DFT results

trisilver arsenate [P-43n], at 4 GPa by r²SCAN -> cell volume per atom 13.9 A^3/atom [observed: Ag3AsO4 (P-43n) at ambient pressure: volume = 14.31 Å³/atom (diffraction)]
BaMg2LaFe [P4/mmm], (001) in-plane biaxial strain of -2% by r²SCAN -> lattice parameter a 5.285 Å, unit-cell edge length c 4.919 Å, D_calc 4.601 g cm⁻³, mean NN distance 2.763 Å, d_min(Fe–first shell) 2.460 Å, d_max from Fe to its first coordination shell 2.642 Å
SnGe3Pb10 [R3m] by BLYP (remark: doubtful: it includes the strain energy of another functional's geometry) -> heat of formation 0.18 eV atom⁻¹
CdInBiTe [R3m], keeping the CdInSbTe lattice by SevenNet-0+D3(BJ) (machine-learned potential) -> arithmetic mean of the Voigt and Reuss shear moduli 5.70 GPa, Young's modulus (Voigt–Reuss–Hill average) 16.43 GPa, elastic constant C11 55.04 GPa, elastic constant C12 42.77 GPa, elastic constant C13 41.82 GPa, elastic constant C33 59.56 GPa
Rb2SBr4 [I4/mmm], +4.5% shear strain between [100] and [001] by GGA-PBEsol (remark: doubtful: two programs disagree under PBEsol) -> hole eff. mass (directional harmonic avg.) 5.054 m0
NiMoF6 [R-3], +2.4% uniaxial strain along [0001], other dimensions held by LDA+U -> magnetization M 0.00 μ_B/atom
TaAu2Pd [Pmmn] by PET-OMat-S (machine-learned potential) -> cell volume per atom 16.9 A^3/atom
SrMg2InGe [I4mm] by PET-OMat-S (machine-learned potential) -> cell volume per atom 26.1 A^3/atom
Y2CoNi4Si3 [P-4m2] by mBEEF (remark: doubtful) -> magnetization M 0.22 μ_B/atom
RhNiPt2Al4 [Imm2] by HSE -> calculated energy gap 0.00 eV
ScPt2Ga [Cmcm] by GGA-PBEsol -> cell volume per atom 16.2 A^3/atom
LaCrRh6 [P4/mmm] by MACE-MPA-0 (machine-learned potential) -> arithmetic mean of the Voigt and Reuss shear moduli 68.00 GPa, Young's modulus (Voigt–Reuss–Hill average) 179.9 GPa, elastic constant C11 252.2 GPa, elastic constant C12 131.7 GPa, elastic constant C13 125.5 GPa, elastic constant C33 250.0 GPa
IrMoO5 [Amm2], at 4 GPa by r²SCAN -> DOS within ~0.2 eV of E_F 0.239 states/eV per atom
TiFe2Al [P4/mmm], (100) in-plane biaxial strain of -1.5% by r²SCAN -> DOS within ~0.2 eV of E_F 0.798 states/eV per atom, average Fermi velocity 2.151 10⁵ m/s, spin polarisation in the vicinity of the Fermi level -76.65 %, largest atomic spin magnetic moment 0.590 Bohr magnetons, E_strained − E_unstrained 4.904 meV per atom, direction-averaged in-plane stress σ_ip (positive for tension) -4.943 GPa
Pb2NiF6 [P-3m1], keeping the Ba2NiF6 lattice by rSCAN -> magnetization M 0.22 μ_B/atom
Mg2FeO4 [Cmmm], up-up-down spin configuration by DFT-LDA -> DOS within ~0.4 eV of E_F 0.489 states/eV per atom, spin polarisation in the vicinity of the Fermi level -32.50 %, largest atomic spin magnetic moment 1.629 Bohr magnetons
Hf2CrMn [Fm-3m] by HSE -> softest optical mode frequency at q = 0 (negative if unstable) 133.1 cm-1
In3Al2N3Sb2 [Imm2] by r²SCAN -> 589 nm reflectivity 23.43 %, RI at 589 nm 2.809, k (589 nm) 0.406, RI at 193 nm 1.562, k (193 nm) 1.828
chalcopyrite zinc germanium diarsenide, uniaxial [100] strain of +0.8% by MACE-MPA-0 (machine-learned potential) -> E_strained − E_unstrained 0.236 meV per atom, uniaxial tensile stress (negative in compression) 0.406 GPa
NpOI [P4/nmm] by DFT-LDA (remark: doubtful) -> DOS within ~0.2 eV of E_F 2.348 states/eV per atom, spin polarisation in the vicinity of the Fermi level 100 %
La2RhIn8 [P4/mmm], +1.5% shear, axes [001] and [110] by GGA-PBEsol -> DOS within ~0.4 eV of E_F 0.416 states/eV per atom, E_strained − E_unstrained 0.666 meV per atom, shearing stress (τ) 0.584 GPa
U3O8 [Cmmm], +2.25% biaxial strain in the (010) plane, other dimensions held by GGA-PBEsol -> largest atomic spin magnetic moment 0.657 Bohr magnetons, E_strained − E_unstrained 19.63 meV per atom, direction-averaged in-plane stress σ_ip (positive for tension) 8.736 GPa
In8Bi2AsP3 [Pm] by DFT-LDA -> heat of formation -0.04 eV atom⁻¹
SrAgSb [P-6m2] by PET-MAD-S 1.6 (machine-learned potential) -> elastic constant C44 22.00 GPa, polycrystalline Poisson's ratio ν (Hill average) 0.233, longitudinal sound velocity v_l (polycrystalline) 3.622 km/s, transverse elastic wave velocity in the polycrystal 2.139 km/s, Θ_D (elastic) 230.2 K [observed: SrAgSb (P63/mmc): longitudinal speed of sound = 3.803 km/s (polycrystal, 295 K, ultrasonic pulse), transverse speed of sound = 2.236 km/s (polycrystal, 295 K, ultrasonic pulse), Debye temperature = 243 K (polycrystal, from elastic constants, from room-temperature ultrasonic sound velocities)]
Si2GeSn [Pmm2], (001) in-plane biaxial strain of +1.5% by r²SCAN -> cell volume per atom 24.5 A^3/atom
GaAlNSb [P3m1] by r²SCAN -> heat of formation 0.01 eV atom⁻¹
TiSn2S6 [R-3] by MACE-MPA-0 (machine-learned potential) (remark: doubtful: it includes the strain energy of another functional's geometry) -> heat of formation -0.62 eV atom⁻¹
Mg4SSe2Te [C2] by HSE -> heat of formation -1.33 eV atom⁻¹
MnFe3B4 [Pmm2] by r²SCAN -> magnetization M 1.04 μ_B/atom
Mg3Hg3S4Se2 [P3m1] by r²SCAN -> incompressibility 55 GPa
Sb2O3 [P21/m], at 8 GPa by r2SCAN+D3(BJ) -> CBM effective mass 0.55 m0
SrNiCu4 [P-6m2], on the lattice of SrPdCu4 by GGA-PBEsol -> DOS within ~0.2 eV of E_F 0.349 states/eV per atom